* CuPN2 (space group I-42d), Rh substituting for P, 6.25% Rh: DFT-HSE06 calculated widest gap near the Fermi level 1.601 eV, calculated gap between filled and empty levels 1.570 eV
* double perovskite MoMgBa2O6, S substitutional on O (SO), 1 in every 24 substituted: DFT-HSE06 calculated widest gap near the Fermi level 2.678 eV, calculated gap between filled and empty levels 2.678 eV; vs measured: undoped MoMgBa2O6 (Fm-3m): band gap = 2.7 eV (powder, diffuse reflectance)
* Al2Ga3BAs6 (space group P1), Si substitutional on Al (SiAl) (site 1 of 2), 1 in every 4 substituted: DFT-HSE06 calculated widest gap near the Fermi level 0.896 eV, calculated gap between filled and empty levels 0.000 eV
* In5P2As3 (space group F222), Se substitutional on As (SeAs) (site 2 of 2), 1 in every 9 substituted: DFT-HSE06 calculated widest gap near the Fermi level 0.609 eV, calculated gap between filled and empty levels 0.000 eV; vs measured: In5P2As3 (alloy, F-43m): band gap = 0.79 eV (film, 77 K, photoluminescence)
* GST-124 (GeSb2Te4) (space group R3m): Hartree-Fock (remark: doubtful) calculated widest gap near the Fermi level 3.975 eV, calculated gap between filled and empty levels 3.975 eV
* cubic zinc monosulfide, Sc substitutional on Zn (ScZn), 1 in every 27 substituted: CAM-B3LYP (remark: doubtful: the k-mesh, or the interpolation on it, may be too coarse) calculated widest gap near the Fermi level 4.171 eV, net spin moment of the cell 1 μB, largest spin moment on one atom 0.015 μB; vs measured: undoped ZnS (β, F-43m): band gap = 3.6 eV (0 K)
* tetragonal PdO (space group P42/mmc): DFT-HSE06 calculated widest gap near the Fermi level 0.955 eV, calculated gap between filled and empty levels 0.955 eV; vs measured: band gap = 1.0 eV
* BSeS (space group P-1), As substitutional on Se (AsSe), 1 in every 12 substituted: HSE06+D3(BJ) calculated widest gap near the Fermi level 1.162 eV, calculated gap between filled and empty levels 1.095 eV, net spin moment of the cell 1 μB, largest spin moment on one atom 0.214 μB